wurtzite SiC, -3% uniaxial strain along [0001] by HSE -> theoretical band gap 3.27 eV; vs experimental value: unstrained SiC (2H, P63mc): band gap 3.2 eV
MgZnO2 [Pmn21], +1.6% biaxial strain in the (001) plane by DD-r2SCANH -> theoretical band gap 4.70 eV; vs experimental value: MgZnO2 (alloy, P63mc): band gap 4.5 eV (film)
stannite SnCdCu₂Se₄, -2.4% biaxial strain in the (100) plane by LAK -> theoretical band gap 0.20 eV; vs experimental value: unstrained SnCdCu2Se4 (tetragonal, I-42m): band gap 0.89 eV
Ga₃SbNAs₃ [Amm2], on the lattice of Ga3AlNAs3 by GGA-PBEsol -> theoretical band gap 0.00 eV
Pb₂Si₃Ge₅ [R3m], on the lattice of Sn2Si3Ge5 by GGA-PBEsol -> theoretical band gap 0.00 eV
Ba2SnNbO6 [Fm-3m], on the lattice of Ba2SnBiO6 by HSE -> theoretical band gap 0.00 eV
AgZrHf [I4mm] by optB88-vdW -> theoretical band gap 0.00 eV
InPt₂F₈ [C2/m] by GGA-PBEsol -> theoretical band gap 0.00 eV
NaB₂NbO₆ [R-3] by HSE -> theoretical band gap 4.92 eV
wurtzite GaP [P6₃mc], at 1.5 GPa by HSE -> theoretical band gap 2.22 eV; vs experimental value: GaP (P63mc): band gap 2.19 eV (nanostructure, film, 10 K, photoluminescence excitation)
SrCu2S2 [P-3m1] by PBEsol+D3 -> theoretical band gap 1.04 eV
TaIn₂KSe₄ [I-42m] by DD-r2SCANH -> theoretical band gap 2.69 eV
Mn₃MgSe₃Te [P3m1] by v2-sregTM (remark: not the ground state) -> theoretical band gap 0.25 eV
1T-SnSe2 [P-3m1], +4.5% uniaxial strain along [11-20] by HSE06+D3(BJ) -> theoretical band gap 0.77 eV; vs experimental value: unstrained SnSe2 (1T layered hexagonal (trigonal), P-3m1): band gap 1.0 eV (optical absorption)
B₃As₂Sb [P3m1], -2.25% biaxial strain in the (10-10) plane by r²SCAN -> theoretical band gap 0.59 eV
SnSr₂I₆ [C2/m] by LDA (VWN) -> theoretical band gap 2.27 eV
Mg3CuAl3Si2 [P-62m] by LDA -> theoretical band gap 0.00 eV
Ga₂Sb₂SeSTe₄ [P2/m] by HSE06+D3(BJ) -> theoretical band gap 0.00 eV
InN [F-43m], at 7.5 GPa by LDA -> theoretical band gap 0.00 eV; vs experimental value: InN (zincblende, F-43m) at ambient pressure: band gap 0.61 eV (direct)
Zn₂Zr₃Y₂ [R3m] by r²SCAN -> theoretical band gap 0.00 eV
Au₄Nb [I4/m], -0.8% uniaxial strain along [001] by TM -> theoretical band gap 0.00 eV
Ag₃Pt [Pm-3m] by OFR2 -> theoretical band gap 0.00 eV
Ba₂SF₂ [P-3m1], on the lattice of Sr2SF2 by HSE -> theoretical band gap 4.44 eV
ZnAl₂GeO₆ [R3] by GGA-PBEsol -> theoretical band gap 3.45 eV